Computed values

[DFT-r2SCAN] Sr2MoAlO6 in Fm-3m: cell parameter a = 7.735 Å
[DFT-r2SCAN] Al1 Cu1 Ni2 in I4/mmm: cell parameter a = 3.734 Å, c lattice constant = 6.454 Å, calculated density = 7.673 g/cm³, average nearest-neighbor distance ⟨d_NN⟩ = 2.468 Å, minimum interatomic distance = 2.468 Å
[DFT-r2SCAN] ordered InAs₀.₂Sb₀.₈ in Cm: cell parameter a = 15.16 Å, unit-cell parameter b = 4.585 Å, c lattice constant = 11.20 Å, calculated density = 5.579 g/cm³, average nearest-neighbor distance ⟨d_NN⟩ = 2.765 Å, conventional unit cell angle β = 119.7 deg
[DFT-PBEsol] VFe4Au in F-43m (remark: doubtful): cell parameter a = 6.621 Å
[DFT-r2SCAN] Al2 In5 N2 P5 in Imm2: cell parameter a = 3.865 Å, unit-cell parameter b = 3.942 Å, c lattice constant = 38.17 Å
[DFT-HSE06] barium metatantalate (BaTa₂O₆) in C2/m, tungsten-for-tantalum substitution (WTa), 1 in 12: cell parameter a = 9.962 Å, unit-cell parameter b = 3.913 Å, c lattice constant = 7.860 Å, mean dopant-site bond length (CN = 6) = 1.990 Å, change in cell volume per atom = -0.227 %
[DFT-r2SCAN] V3B2 in P4/mbm, Cd substituting for V (12-fold site), 1 in 18: cell parameter a = 5.736 Å, c lattice constant = 3.027 Å, mean dopant-site bond length (CN = 12) = 2.572 Å, change in cell volume per atom = 1.979 %
[DFT-r2SCAN] Mg2Ir2Si in C2/m: cell parameter a = 8.632 Å, unit-cell parameter b = 8.631 Å, c lattice constant = 4.357 Å
[DFT-r2SCAN] Cd3 Mg1 O8 Sn2 in Imm2, antimony-for-tin substitution (SbSn), 1 in 4: cell parameter a = 6.361 Å, unit-cell parameter b = 6.439 Å, c lattice constant = 9.318 Å, mean dopant-site bond length (CN = 6) = 2.054 Å, change in cell volume per atom = 1.217 %
[DFT-r2SCAN] Al4 Ca2 Ga3 Zn1 in P4̄m2: cell parameter a = 4.247 Å, c lattice constant = 10.94 Å
[DFT-r2SCAN] C1 O1 Zr4 in Pnc2: cell parameter a = 5.734 Å, unit-cell parameter b = 5.283 Å, c lattice constant = 6.515 Å
[DFT-r2SCAN] In1 Ni8 Sc3 in R3m: cell parameter a = 4.836 Å, c lattice constant = 23.76 Å
[DFT-r2SCAN] ordered In₀.₇₅Al₀.₂₅Sb in R3m, silicon-for-antimony substitution (SiSb) (site 4 of 4), 1 in 16: cell parameter a = 4.533 Å, c lattice constant = 44.68 Å, mean dopant-site bond length (CN = 4) = 2.595 Å, change in cell volume per atom = -1.707 %
[DFT-r2SCAN] AgCu8 in I4/mmm, Mg substituting for Ag, 1 in 5: cell parameter a = 2.606 Å, c lattice constant = 32.08 Å, mean dopant-site bond length (CN = 12) = 2.694 Å, change in cell volume per atom = -0.170 %
[DFT-r2SCAN] Ir1 Sc4 Zn3 in P4/mmm, tungsten-for-scandium substitution (WSc), 1 in 16: cell parameter a = 4.632 Å, c lattice constant = 6.576 Å, mean dopant-site bond length (CN = 14) = 2.969 Å, change in cell volume per atom = -1.286 %
[DFT-r2SCAN] Al1 Hf2 in I4/mcm: cell parameter a = 6.804 Å, c lattice constant = 5.242 Å [measured: a = 6.775 Å (polycrystal, X-ray powder diffraction)]
[DFT-r2SCAN] Cs1 Cu3 S2 in P3̄m1, chlorine-for-sulfur substitution (ClS), 1 in 12: cell parameter a = 5.305 Å, c lattice constant = 6.753 Å, mean dopant-site bond length (CN = 3) = 2.530 Å, change in cell volume per atom = 0.505 %
[DFT-HSE06] monoclinic indium niobate, selenium-for-oxygen substitution (SeO) (next to 1 Nb), 1 in 16: cell parameter a = 5.013 Å, unit-cell parameter b = 6.046 Å, c lattice constant = 5.180 Å, mean dopant–nearest-neighbour distance = 2.474 Å, change in cell volume per atom = 8.488 %
[DFT-r2SCAN] C1 Si8 Sn1 in P1, phosphorus-for-silicon substitution (PSi) (site 1 of 8), 1 in 32: cell parameter a = 3.765 Å, unit-cell parameter b = 5.311 Å, c lattice constant = 10.04 Å, mean dopant-site bond length (CN = 4) = 2.434 Å, change in cell volume per atom = -0.306 %
[DFT-r2SCAN] C1 Cr1 Hf1 N1 in P4/mmm, titanium-for-hafnium substitution (TiHf), 1 in 8: cell parameter a = 3.147 Å, c lattice constant = 4.329 Å, mean dopant-site bond length (CN = 6) = 2.157 Å, change in cell volume per atom = -1.663 %
[DFT-r2SCAN] SRO (SrRuO₃) in I4/mcm, hafnium-for-strontium substitution (HfSr), 1 in 8: cell parameter a = 5.482 Å, c lattice constant = 7.968 Å, mean dopant-site bond length (CN = 12) = 2.572 Å, change in cell volume per atom = -1.306 %
[DFT-r2SCAN] BaRhPdBi2 in P-1, Si substituting for Bi (5-fold site), 1 in 12: cell parameter a = 4.915 Å, unit-cell parameter b = 4.917 Å, c lattice constant = 10.44 Å, mean dopant-site bond length (CN = 5) = 2.396 Å, change in cell volume per atom = -1.933 %
[DFT-r2SCAN] Ba4Ru3O10 in Cmce, N substituting for O (site 1 of 4), 1 in 20: cell parameter a = 5.781 Å, unit-cell parameter b = 13.36 Å, c lattice constant = 12.99 Å, mean dopant-site bond length (CN = 2) = 1.769 Å, change in cell volume per atom = -0.153 %
[DFT-r2SCAN] P1 Se1 Ti1 in Immm: cell parameter a = 3.401 Å, unit-cell parameter b = 4.852 Å, c lattice constant = 12.11 Å, calculated density = 5.247 g/cm³, average nearest-neighbor distance ⟨d_NN⟩ = 2.504 Å, minimum interatomic distance = 2.292 Å
[DFT-r2SCAN] As3 Ge1 In1 Zn1 in Cm: cell parameter a = 13.59 Å, unit-cell parameter b = 4.100 Å, c lattice constant = 5.826 Å, calculated density = 5.404 g/cm³, average nearest-neighbor distance ⟨d_NN⟩ = 2.464 Å, conventional unit cell angle β = 115.3 deg
[DFT-r2SCAN] gallium oxide (Ga₂O₃) in R3m, silicon-for-gallium substitution (SiGa) (5-fold site), 1 in 14: cell parameter a = 3.153 Å, c lattice constant = 17.76 Å, mean dopant-site bond length (CN = 5) = 1.741 Å, change in cell volume per atom = -0.632 %
[DFT-r2SCAN] Cl2 Co3 O10 Se4 in C2/m: cell parameter a = 7.241 Å, unit-cell parameter b = 13.96 Å, c lattice constant = 5.864 Å
[DFT-r2SCAN] scandium tantalate (ScTaO₄) in P2₁: cell parameter a = 5.022 Å, unit-cell parameter b = 5.069 Å, c lattice constant = 5.233 Å, calculated density = 7.328 g/cm³, average nearest-neighbor distance ⟨d_NN⟩ = 2.016 Å, conventional unit cell angle β = 99.50 deg
[DFT-r2SCAN] Ba4 Ir1 O6 in R3̄c, platinum-for-iridium substitution (PtIr), 1 in 4: cell parameter a = 10.25 Å, c lattice constant = 12.64 Å, mean dopant-site bond length (CN = 6) = 2.089 Å, change in cell volume per atom = 0.180 %
[DFT-r2SCAN] As6 Ga5 In3 P2 in P1, beryllium-for-gallium substitution (BeGa) (site 1 of 5), 1 in 10: cell parameter a = 4.015 Å, unit-cell parameter b = 9.143 Å, c lattice constant = 10.79 Å, mean dopant-site bond length (CN = 4) = 2.318 Å, change in cell volume per atom = -1.870 %
[DFT-r2SCAN] Hg3 Se1 Te2 in Cm: cell parameter a = 7.890 Å, unit-cell parameter b = 13.70 Å, c lattice constant = 4.564 Å, calculated density = 7.725 g/cm³, average nearest-neighbor distance ⟨d_NN⟩ = 2.741 Å, average bond length from Se to its 4 closest atoms = 2.705 Å
[DFT-r2SCAN] B1 Ga4 P4 Sb1 in R3m: cell parameter a = 3.832 Å, c lattice constant = 47.40 Å, calculated density = 4.425 g/cm³, average nearest-neighbor distance ⟨d_NN⟩ = 2.324 Å, minimum interatomic distance = 2.273 Å